Simulation summary

YNiAl3 [No. 62] by PET-OMat-S (machine-learned potential) → E_f -0.60 eV/atom; vs lab value: formation enthalpy -299 kJ/mol (high-temperature direct synthesis calorimetry)